Within r2SCAN+rVV10, W2Si10C11N (P1) is found to have a D(E) averaged from about 0.4 eV below to about 0.4 eV above E_F of 0.395 states/eV per atom. Within r2SCAN, a Nb_V center (site 2 of 2) in V4MoRh5 intermetallic (P4/mmm) (25% Nb) is found to have a D(E) averaged from about 0.4 eV below to about 0.4 eV above E_F of 0.925 states/eV per atom. Within HSE06, a neutral Cu_i center in AuCu5Sn4 intermetallic (P1) (30-atom cell) is found to have a D(E) averaged from about 0.4 eV below to about 0.4 eV above E_F of 0.259 states/eV per atom. Within PBEsol, a Pd_Pt center (site 1 of 3) in Ta4Pt5Zn intermetallic (P4/mmm) (10% Pd) is found to have a D(E) averaged from about 0.4 eV below to about 0.4 eV above E_F of 0.509 states/eV per atom. An As_Sn center (site 3 of 3) in AuCu7Sn8 intermetallic (P2/m) (1 in 16) was studied in HSE06, where its D(E) averaged from about 0.4 eV below to about 0.4 eV above E_F equals 0.290 states/eV per atom. Within v2-sregTM, Ti3Al3Si2C4 (P-3m1) is found to have a D(E) averaged from about 0.4 eV below to about 0.4 eV above E_F of 0.262 states/eV per atom. Within LDA, Pt substituting for Fe (14-fold site) in Fe4Al3B2 (P4/mmm) (1 in 16) is found to have a D(E) averaged from about 0.4 eV below to about 0.4 eV above E_F of 0.455 states/eV per atom. Within BEEF-vdW, ZrNbSb (Fmmm) is found to have a D(E) averaged from about 0.4 eV below to about 0.4 eV above E_F of 0.567 states/eV per atom. TiCo2Al (P4/mmm) was studied in r2SCAN, where its D(E) averaged from about 0.4 eV below to about 0.4 eV above E_F equals 0.320 states/eV per atom, its DOS spin polarization near E_F equals 85.07 % and its maximum site-projected spin moment equals 0.873 Bohr magnetons. Experimentally, TiCo2Al (Fm-3m) has an ordered moment of 0.35 μB (for Co). A Cu_Pt center in fluorite-type PtSn2 (Fm-3m) (1 in 8) was studied in PBEsol, where its D(E) averaged from about 0.4 eV below to about 0.4 eV above E_F equals 0.370 states/eV per atom. Within PBEsol, a neutral V_Ta center (site 3 of 3) in Hf3Ta3NbC7 (hafnium tantalum niobium carbide) (P1) (28-atom cell) (remark: doubtful: it relaxed to a cell whose proportions differ from the given one's by over 8%) is found to have a D(E) averaged from about 0.4 eV below to about 0.4 eV above E_F of 0.242 states/eV per atom. Within r2SCAN, TiCrAl6 intermetallic (P4/mmm) is found to have a D(E) averaged from about 0.4 eV below to about 0.4 eV above E_F of 0.366 states/eV per atom, a DOS spin polarization near E_F of -24.70 % and a maximum site-projected spin moment of 2.798 Bohr magnetons. A substitutional vanadium impurity at the Sc site in Sc2AsSe (P6_3/mmc) (1 in 16) was studied in r2SCAN, where its D(E) averaged from about 0.4 eV below to about 0.4 eV above E_F equals 0.407 states/eV per atom, its DOS spin polarization near E_F equals -3.87 %, its net spin magnetic moment per cell equals 2.205 Bohr magnetons and its maximum site-projected spin moment equals 2.420 Bohr magnetons. Within r2SCAN, a neutral Cu_Sn center (site 1 of 2) in CuGaSn3O8 (copper gallium tin oxide) (Cm) (26-atom cell) is found to have a D(E) averaged from about 0.4 eV below to about 0.4 eV above E_F of 0.399 states/eV per atom. Within SCAN, a neutral As vacancy (next to 1 As, 1 Au and 2 Pt) in Pt3AuAs8 (R-3) (24-atom cell) is found to have a D(E) averaged from about 0.4 eV below to about 0.4 eV above E_F of 0.259 states/eV per atom. A neutral Fe-on-Pt antisite (next to 5 Ni and 8 Pt) in FePtNi (P4mm) (24-atom cell) was studied in PBEsol, where its D(E) averaged from about 0.4 eV below to about 0.4 eV above E_F equals 1.135 states/eV per atom, its DOS spin polarization near E_F equals -43.11 %, its net spin magnetic moment per cell equals 32.38 Bohr magnetons and its maximum site-projected spin moment equals 3.139 Bohr magnetons. An In_Sn center (site 2 of 3) in Sn5Te7 (tin telluride) (P-3m1) (1 in 15) was studied in r2SCAN, where its D(E) averaged from about 0.4 eV below to about 0.4 eV above E_F equals 0.450 states/eV per atom. Within r2SCAN+SOC, YRu4P12 (yttrium ruthenium phosphide) (Im-3) is found to have a D(E) averaged from about 0.4 eV below to about 0.4 eV above E_F of 0.189 states/eV per atom. Within r2SCAN, a neutral Mn-on-Bi antisite in MnPd5Bi (P4/mmm) (28-atom cell) is found to have a D(E) averaged from about 0.4 eV below to about 0.4 eV above E_F of 0.517 states/eV per atom, a DOS spin polarization near E_F of 3.34 %, a net spin magnetic moment per cell of 23.19 Bohr magnetons and a maximum site-projected spin moment of 4.410 Bohr magnetons. Within optB86b-vdW, a P_As center in Ti4AuAsN2 (P-6m2) (1 in 4) is found to have a D(E) averaged from about 0.4 eV below to about 0.4 eV above E_F of 0.521 states/eV per atom. Within r2SCAN, Ga substituting for Al (next to 6 Al, 2 Cu and 6 Ni) in CoNi3Cu2Al6 (Amm2) (1 in 12) is found to have a D(E) averaged from about 0.4 eV below to about 0.4 eV above E_F of 0.375 states/eV per atom. A B_C center (next to 6 Ti) in Ti3TaAl2C2 (titanium tantalum aluminum carbide) (P3m1) (12.5% B) was studied in PBEsol, where its D(E) averaged from about 0.4 eV below to about 0.4 eV above E_F equals 0.404 states/eV per atom. Within HISS, a Si_Ga center (6-fold site) in Ca3Cu2Ga9 intermetallic (Immm) (11.1% Si) is found to have a D(E) averaged from about 0.4 eV below to about 0.4 eV above E_F of 0.213 states/eV per atom. Within HSE06, Hf3TiC2S2 (P3m1) is found to have a D(E) averaged from about 0.4 eV below to about 0.4 eV above E_F of 0.189 states/eV per atom.